Computed values

tetragonal Ge3Te (P4/mmm, No. 123)
functional: HSE06
remark: doubtful
electronic DOS in a window of about ±0.2 eV centered on the Fermi energy: 0.375 states/eV per atom
average Fermi velocity: 7.978 10⁵ m/s

ScZrCoZn (P4mm), +4.5% shear strain between [001] and [100]
functional: PBEsol+SOC
electronic DOS in a window of about ±0.2 eV centered on the Fermi energy: 0.826 states/eV per atom
highest spin magnetic moment among all atomic sites: 0.784 Bohr magnetons
largest absolute orbital contribution to an atom's magnetic moment: 0.039 Bohr magnetons

tetragonal Sc2NiZn intermetallic (P4/mmm, No. 123)
functional: r2SCAN
electronic DOS in a window of about ±0.2 eV centered on the Fermi energy: 0.588 states/eV per atom

rhombohedral Ga3Al2P3Sb2 (R3m, No. 160)
functional: AM05
electronic DOS in a window of about ±0.2 eV centered on the Fermi energy: 0.029 states/eV per atom

LaAu2Cd2 (I4/mmm), on the lattice of LaAu2Ag2
functional: PBEsol+SOC
electronic DOS in a window of about ±0.2 eV centered on the Fermi energy: 0.439 states/eV per atom

orthorhombic Cd3HgSeTe3 (Amm2, No. 38)
functional: r2SCAN
electronic DOS in a window of about ±0.2 eV centered on the Fermi energy: 0.238 states/eV per atom

Sn2SSeTe2 (P3m1)
functional: HSEsol
electronic DOS in a window of about ±0.2 eV centered on the Fermi energy: 0.118 states/eV per atom

tetragonal VTa2B2 (vanadium tantalum boride) (P4/mbm, No. 127)
functional: SCAN
electronic DOS in a window of about ±0.2 eV centered on the Fermi energy: 0.296 states/eV per atom

rhombohedral Ta2W3Ti2 intermetallic (R-3m, No. 166)
functional: r2SCAN
electronic DOS in a window of about ±0.2 eV centered on the Fermi energy: 1.141 states/eV per atom

cubic perovskite calcium ferrate(IV), at the lattice parameters of SrFeO3
functional: WC
electronic DOS in a window of about ±0.2 eV centered on the Fermi energy: 0.211 states/eV per atom
degree of spin polarisation around EF: -27.54 %
highest spin magnetic moment among all atomic sites: 2.932 Bohr magnetons
experiment: CaFeO3 (Pnma): ordered moment = 3.5 μB (for Fe, the larger of two Fe moments, in a spiral model, at 15 K, by neutron diffraction, on a powder)

CoRh4Ti5 (P4/mmm)
functional: r2SCAN
electronic DOS in a window of about ±0.2 eV centered on the Fermi energy: 1.226 states/eV per atom

ZrIrCu (Cmcm), at 15 GPa
functional: PBEsol
electronic DOS in a window of about ±0.2 eV centered on the Fermi energy: 0.558 states/eV per atom

tetragonal HfVSi (hafnium vanadium silicide) (P4/nmm, No. 129)
functional: HSE12
electronic DOS in a window of about ±0.2 eV centered on the Fermi energy: 0.296 states/eV per atom

antiperovskite tetracobalt nitride, biaxially strained by -1.5% in the (111) plane
functional: r2SCAN
electronic DOS in a window of about ±0.2 eV centered on the Fermi energy: 0.830 states/eV per atom
degree of spin polarisation around EF: -75.56 %
highest spin magnetic moment among all atomic sites: 2.101 Bohr magnetons
total energy per atom referenced to zero strain: 2.440 meV/atom
avg. in-plane stress (+ = tension): -4.222 GPa
experiment: Co4N (Pm-3m): ordered moment = 1.43 μB (film, for Co, 300 K, XMCD)

hexagonal SrNi2Ga3 intermetallic (P6/mmm, No. 191)
functional: HSE06
electronic DOS in a window of about ±0.2 eV centered on the Fermi energy: 0.532 states/eV per atom

trigonal Hf2TiSe4Te2 (P3m1, No. 156), applied [11-20]–[0001] shear of +4.5%
functional: rVV10
electronic DOS in a window of about ±0.2 eV centered on the Fermi energy: 0.281 states/eV per atom
total energy per atom referenced to zero strain: 1.852 meV/atom
τ: 0.496 GPa

Ti6Al2N (P-3m1)
functional: r2SCAN+D3(BJ)-ATM
electronic DOS in a window of about ±0.2 eV centered on the Fermi energy: 0.946 states/eV per atom

tetragonal TiPd2 intermetallic (I4/mmm, No. 139), uniaxially strained by -3% along [001]
functional: r2SCAN
electronic DOS in a window of about ±0.2 eV centered on the Fermi energy: 0.643 states/eV per atom
average Fermi velocity: 3.296 10⁵ m/s
total energy per atom referenced to zero strain: 6.410 meV/atom
uniaxial stress σ (positive in tension): -4.765 GPa

tetragonal Pt4Pd3Si (platinum palladium silicide) (I4/mmm, No. 139), applied [110]–[001] shear of +1.12%
functional: PBEsol
electronic DOS in a window of about ±0.2 eV centered on the Fermi energy: 0.998 states/eV per atom
total energy per atom referenced to zero strain: 0.491 meV/atom
τ: 0.986 GPa

hexagonal Sc2SbBi (P63/mmc, No. 194), under 4 GPa
functional: r2SCAN
electronic DOS in a window of about ±0.2 eV centered on the Fermi energy: 0.187 states/eV per atom

cubic V2MoCr intermetallic (Fm-3m, No. 225)
functional: BLYP
electronic DOS in a window of about ±0.2 eV centered on the Fermi energy: 0.853 states/eV per atom
average Fermi velocity: 5.146 10⁵ m/s

tetragonal Pd5InSb (palladium indium antimonide) (P4/mmm, No. 123)
functional: r2SCAN+rVV10
electronic DOS in a window of about ±0.2 eV centered on the Fermi energy: 0.186 states/eV per atom

tetragonal TaHfSi2P2 (P4mm, No. 99), at the lattice parameters of TaNbSi2P2
functional: vdW-DF-cx
electronic DOS in a window of about ±0.2 eV centered on the Fermi energy: 0.200 states/eV per atom

TaMo2CN2 (Cm)
functional: LDA
electronic DOS in a window of about ±0.2 eV centered on the Fermi energy: 0.297 states/eV per atom

Ti2NiSi2 (P4/mbm)
functional: r2SCAN
electronic DOS in a window of about ±0.2 eV centered on the Fermi energy: 0.529 states/eV per atom

tetragonal TaRu intermetallic (P4/nmm, No. 129), at the lattice parameters of VRu
functional: r2SCAN
electronic DOS in a window of about ±0.2 eV centered on the Fermi energy: 0.562 states/eV per atom
average Fermi velocity: 5.020 10⁵ m/s
direction-averaged ωp: 6.000 eV
ab-plane unscreened plasma frequency: 6.445 eV
c-axis Drude plasma frequency: 4.993 eV
directionally averaged resistivity–mean free path product: 8.562 10⁻¹⁶ Ω m²

orthorhombic TiWB (titanium tungsten boride) (Cmcm, No. 63)
functional: r2SCAN+SOC
electronic DOS in a window of about ±0.2 eV centered on the Fermi energy: 0.469 states/eV per atom

TaNb3Au2 (Amm2), on the lattice of TaMo3Au2
functional: HSE06
electronic DOS in a window of about ±0.2 eV centered on the Fermi energy: 0.400 states/eV per atom

monoclinic Ir2PtCuAl2 intermetallic (C2, No. 5)
functional: SOGGA11
electronic DOS in a window of about ±0.2 eV centered on the Fermi energy: 0.481 states/eV per atom

Zr3Ti3Al2Si (P-62m), on the lattice of Zr3Ti3Sn2Si
functional: r2SCAN
electronic DOS in a window of about ±0.2 eV centered on the Fermi energy: 1.049 states/eV per atom

tetragonal Mo3Al2 intermetallic (P4/mbm, No. 127)
functional: r2SCAN
electronic DOS in a window of about ±0.2 eV centered on the Fermi energy: 0.750 states/eV per atom

eta-Ti3N2 (R-3m, No. 166), under 4.5 GPa
functional: HSE06
electronic DOS in a window of about ±0.2 eV centered on the Fermi energy: 0.250 states/eV per atom